In experiments on Mg2SiO4 (Fd-3m), the volume is 9.36 Å³/atom (diffraction). spinel Mg2SiO4 was studied in GGA-PBEsol, where its average volume per atom equals 9 Å³/atom.
the tetragonal TiAl2 (0 0 1) surface [I41/amd] (12.2 Å thick film) was studied in r²SCAN+rVV10, where its near-Fermi-level density of states (DOS, window half-width ≈ 0.2 eV) equals 0.454 states/eV per atom.
Within GGA-PBEsol, the trigonal ordered Hg0.25Cd0.5Zn0.25O (11-20) surface [P3m1] (3.5 Å thick film) is found to have an IP of 5.5 eV.
Within GGA-PBEsol, a neutral Cd monovacancy (V_Cd) (next to 3 Se and 1 Te) in trigonal ordered CdSe0.5Te0.5 [P3m1] (36-atom simulation cell, with respect to the elemental phases) is found to have a defect formation energy of 2.6 eV.
In substituting for Cd in a sheet of CdBr2 (1 in 12) was studied in HSE06, where its E_vac − E_CBM equals 4.7 eV.
the orthorhombic ordered In0.4Al0.6P (1 0 0) surface [Imm2] (6.0 Å thick film) was studied in GGA-PBEsol, where its calculated band gap equals 0.6 eV.
the 2H-Ge (0001) surface (d_slab = 16.7 Å, hydrogen termination) was studied in RPBE, where its surface formation energy with respect to the bulk and H2 molecules equals 0.289 J/m2.
orthorhombic ordered In0.5Al0.5P0.75As0.25 [Pmm2] was studied in GGA-PBE, where its average volume per atom equals 24 Å³/atom.
Within r²SCAN, tetragonal Hf2CN [P4/mmm] is found to have a near-Fermi-level density of states (DOS, window half-width ≈ 0.4 eV) of 0.210 states/eV per atom, a Voigt–Reuss–Hill shear modulus of 203.0 GPa, a VRH Young's modulus of 485.3 GPa, an excess enthalpy over a mechanical mixture of Fm-3m HfN and Fm-3m HfC of -74.41 meV per atom, a Poisson's ratio (Voigt–Reuss–Hill average) of 0.195 and an aggregate compressional wave velocity VP of 6.370 km s⁻¹.
Within GGA-PBE, the (100) surface of PdNiGe2 [Pmn21] (7.0 Å film) (remark: doubtful: it includes the strain energy of another functional's geometry) is found to have a surface energy γ of 1.2 J/m2.
When TiCo2Sn (Fm-3m) is measured, the volume is 14.02 Å³/atom (diffraction). Heusler TiCo2Sn was studied in GGA-PBE, where its average volume per atom equals 14 Å³/atom.
A neutral Zn-on-Te antisite in ZnTe [I-4m2] (under +1.2% of biaxial strain in the (001) plane, 32-atom cell, Te-rich) was studied in PBEsol+D3 (remark: doubtful: it includes the strain energy of another functional's geometry), where its defect formation energy equals 4.8 eV.
Within GGA-PBE, orthorhombic Cs4HFI2 [Cmmm] is found to have a calculated largest Eg near the Fermi energy of 2.922 eV and a calculated occupied-unoccupied gap of 2.922 eV.
A (110) film of ordered Ta0.25Nb0.75 (approximately 12 Å thick, with W on the outermost Nb sites) was studied in GGA-PBEsol, where its near-Fermi-level density of states (DOS, window half-width ≈ 0.2 eV) equals 1.181 states/eV per atom.
cubic V4Fe4BiSb3 [P-43m] was studied in TPSS (remark: doubtful: it includes the strain energy of another functional's geometry), where its excess enthalpy over a mechanical mixture of F-43m VFeSb and F-43m VFeBi equals 4.267 meV per atom.
Within BLYP, the orthorhombic InGa2P2As (1 0 0) surface [Imm2] (6.1 Å thick film) is found to have an E_vac − E_CBM of 4.2 eV.